First-principles data

With LDA, we obtain for the (001) surface plane of alpha-cristobalite GeO2 (10.8 Å thick) a calculated E_g of 2.12 eV. Measurements on bulk GeO2 (amorphous) find an optical gap of 5.6 eV (absorption edge, fused glass).

With LDA, we obtain for AlGa2InO6 (space group #8) (remark: doubtful: it includes the strain energy of another functional's geometry) a heat of formation of -2.29 eV/atom.

With LDA, we obtain for the (11-20) surface plane of AgCu2Sn (space group #187) (6.1 Å thick) a calculated E_g of 0.00 eV.

With PBEsol, we obtain for Sb substituting for Ge (site 1 of 2) in Ge3N8Si3 (space group #5) (1 out of 6) a substitutional energy of 3.39 eV.

Calculations on the (110) surface plane of Al3Rh (space group #123) (4.0 Å thick) with r2SCAN yield a work function of 4.50 eV.

With rev-vdW-DF2, we obtain for a 2D sheet of AlCuSb4Te8 (space group #12) (number of layers: 1) a heat of formation of -0.07 eV/atom.

Calculations on a 2D sheet of Janus SSeSn (space group #156) (3 layers thick) with LDA (remark: doubtful) yield an electron affinity χ of 5.27 eV.

With PBE+D3(BJ), we obtain for Pt2Se6V (space group #12) an average interlayer distance d of 5.164 Å.

With rev-vdW-DF2, we obtain for the neutral Bi vacancy (site 2 of 3) in Bi3GeScTe7 (space group #156) (36-atom supercell, elemental reference states) (remark: doubtful) a defect formation energy of 1.89 eV.

With rev-vdW-DF2, we obtain for a 2D sheet of SeTeW (space group #44) (2 layers thick) an E_vac − E_VBM of 4.94 eV.

Calculations on the (100) surface plane of Al4CuRu (space group #97) (5.9 Å thick) with r2SCAN yield a near-Fermi-level density of states (DOS, window half-width ≈ 0.2 eV) of 0.597 states/eV per atom.

Calculations on the (100) surface of ZrGa3 (space group I4/mmm) (3.9 Å film) with r2SCAN (remark: doubtful: it includes the strain energy of another functional's geometry) yield a surface energy σ of 1.53 J/m^2.

Calculations on the (010) surface plane of GaLiS2 (space group #33) (11.8 Å thick) with optB88-vdW (remark: doubtful: it includes the strain energy of another functional's geometry) yield a surface energy σ of 0.64 J/m^2.

With r2SCAN+rVV10, we obtain for a 2D sheet of As2Se3 (space group #12) (number of layers: 1) an E_vac − E_VBM of 5.29 eV.

Calculations on the neutral Al vacancy in chalcopyrite AlGaP2 (32-atom supercell) with PBE+D3(BJ) (remark: doubtful) yield a net spin magnetization integrated over the cell of 0.056 Bohr magnetons and a maximum site-projected spin moment of 0.010 Bohr magnetons.

With HSE06, we obtain for the (11-20) surface plane of GeSeSnTe (space group #160) (8.3 Å thick) an E_vac − E_VBM of 4.86 eV.

With PBE+D3(BJ), we obtain for a neutral Se antisite on the Te site (site 3 of 8) in a sheet of Bi5SbSeTe8 (30-atom supercell) an E_vac − E_VBM of 5.27 eV.

Calculations on the (101) surface plane of MnPt (space group #123) (8.9 Å thick) with LDA (remark: not the ground state) yield a work function of 5.03 eV.

With r2SCAN, we obtain for Ti substituting for Sc in MgSc2S4 (space group I41/amd) (1 in 8) a unit-cell parameter a of 7.518 Å, a c of 10.62 Å, an average distance from the dopant site to its 6 nearest neighbors of 2.519 Å and a change in cell volume per atom of -1.021 %.

Calculations on a 2D sheet of SSe2TeZr2 with HSE06 (remark: doubtful: it includes the strain energy of another functional's geometry) yield a mixing energy relative to isostructural ZrSSe and ZrTeSe sheets of 0.246 meV atom⁻¹.

Calculations on the (10-10) surface plane of MnSb (space group #194) (13.8 Å thick) with vdW-DF2 (remark: doubtful: it includes the strain energy of another functional's geometry) yield a surface energy σ of 0.46 J/m^2.

Calculations on hexagonal close-packed Pd with PBEsol yield a volume of 14.6 A^3/atom. When Pd (Fm-3m) is measured, the volume is 14.75 Å³/atom (diffraction).

With PBEsol, we obtain for Cu substituting for Zn (site 2 of 3) in MgO2Zn (space group #8) (1 out of 9) a net spin magnetization integrated over the cell of 0.999 Bohr magnetons and a maximum site-projected spin moment of 0.586 Bohr magnetons.

With LDA, we obtain for the (001) surface plane of O4TiZr (space group #13) (5.1 Å thick) an electron affinity χ of 3.40 eV.